Computed values

triclinic Os2Sb3AsTe2 (space group P-1, No. 2) / r²SCAN+rVV10 / volume: 24.4 Å³/atom
tetragonal AlBN2 (space group I-42d, No. 122) / DFT-r2SCAN / net moment: 0.00 μB/atom
monoclinic AgI8Br (space group C2, No. 5) / r²SCAN+rVV10 / net moment: 0.00 μB/atom
tetragonal CaBeH4 (space group I41/a, No. 88) / PBE0 / calculated least direct gap: 5.38 eV / density: 1.57 g/cm³
NaCl-type silver iodide / r²SCAN+rVV10 / volume: 28.0 Å³/atom; vs measured: AgI (P6mm): volume 34.45 Å³/atom (diffraction)
cubic MnFeCoNi (space group F-43m, No. 216) / DFT-PBE / largest atomic moment: 3.23 μB / magnetisation: 2.14 T / size of the spin polarisation at Fermi level: 72 % / lead of parallel spins over the best other order: 88 meV per magnetic atom; vs measured: MnFeCoNi (fcc, Fm-3m): saturation moment per atom 0.19 μB (as-cast, not at 0 K)
rhombohedral RbScO2 (space group R-3m, No. 166) / DFT-HSE06 / calculated least direct gap: 5.32 eV / density: 4.61 g/cm³ / energy above competing phases: 17 meV/atom
triclinic Na5Mn5P4N (space group P-1, No. 2) / DFT-r2SCAN / volume: 18.1 Å³/atom
rhombohedral Mn3Fe2F12 (space group R-3, No. 148) / r²SCAN+U / calculated band gap: 1.80 eV
hexagonal ScHBrCl (space group P63mc, No. 186) / DFT-HSE06 / calculated least direct gap: 3.96 eV
Tl5BiO4 (space group P1), no spin / DFT-r2SCAN / energy of formation: -0.78 eV/atom
trigonal NaNpGeO6 (space group P312, No. 149) / DFT-r2SCAN / calculated least direct gap: 1.32 eV
monoclinic PbThF6 (space group P21/m, No. 11) / r²SCAN+rVV10 / volume: 13.9 Å³/atom
tetragonal RbPaSe3 (space group I4/mcm, No. 140) / r²SCAN+rVV10 / density: 5.73 g/cm³ / energy above competing phases: -22 meV/atom / cohesive energy: 4.75 eV/atom
tetragonal CrMnFe4As2 (space group P4/nmm, No. 129) / DFT-r2SCAN / density: 7.20 g/cm³ / energy above competing phases: 56 meV/atom / cohesive energy: 4.05 eV/atom / states at Fermi level: 0.51 per eV per atom
orthorhombic Ba(OH)2·H2O (space group Pmc21, No. 26) / r²SCAN+rVV10 / energy of formation: -1.64 eV/atom; vs measured: Ba(OH)2(H2O) (phase not stated): formation enthalpy -298.4 kcal/mol (298 K)
NiAl2CrO6 (space group P1) / r²SCAN+U / net moment: 0.00 μB/atom
tetragonal LiNdAs2 (space group P4/nmm, No. 129) / DFT-PBE (remark: 4f moments left out) / net moment: 0.00 μB/atom
triclinic Pt5C2O2Cl10 (space group P-1, No. 2) / r²SCAN+D4 / density: 5.39 g/cm³ / energy above competing phases: 52 meV/atom
monoclinic SrP3 (space group C2/m, No. 12) / DFT-HSE06 / volume: 22.2 Å³/atom
tetragonal Zr2As (space group I4/mcm, No. 140) / DFT-r2SCAN / energy of formation: -0.99 eV/atom
monoclinic Ge3O4F4 (space group P2/m, No. 10) / r²SCAN+rVV10 / calculated band gap: 3.40 eV
Chevrel-phase BaMo6S8 / DFT-PBEsol / volume: 18.8 Å³/atom; vs measured: volume 19.54 Å³/atom (177 K, diffraction)
orthorhombic SrCoNi4 (space group Cmmm, No. 65) / DFT-r2SCAN / energy of formation: 0.06 eV/atom
Lu2TiO5 (space group P21/m) / DFT-PBE / volume: 13.1 Å³/atom
Ba3Cd2Sb2Te2 (space group R-3m) / r²SCAN+rVV10 / energy above competing phases: 5 meV/atom
hexagonal HgTiI3 (space group P-6c2, No. 188) / r²SCAN+rVV10 / density: 5.10 g/cm³ / energy above competing phases: 110 meV/atom / cohesive energy: 2.66 eV/atom
LiGaS2 (space group P3121) / r²SCAN+rVV10 / calculated least direct gap: 3.35 eV; vs measured: LiGaS2 (Pna21): band gap 4.15 eV
rhombohedral praseodymium(III) oxide (Pr2O3) (space group R-3c, No. 167) / DFT-r2SCAN (remark: 4f levels left out) / calculated band gap: 4.21 eV; vs measured: Pr2O3 (hexagonal, P-3m1): band gap 3.8 eV
TlMnO2(OH)·H2O (space group C2) / r²SCAN+U+rVV10 / density: 5.26 g/cm³ / energy above competing phases: 59 meV/atom
hexagonal Mn2SeS (space group P-6m2, No. 187) / DFT-r2SCAN / largest atomic moment: 4.27 μB / magnetisation: 0.00 T / lead of parallel spins over the best other order: -199 meV per magnetic atom
rhombohedral BiSbTe2Se (space group R-3m, No. 166) / r²SCAN+D4 / net moment: 0.00 μB/atom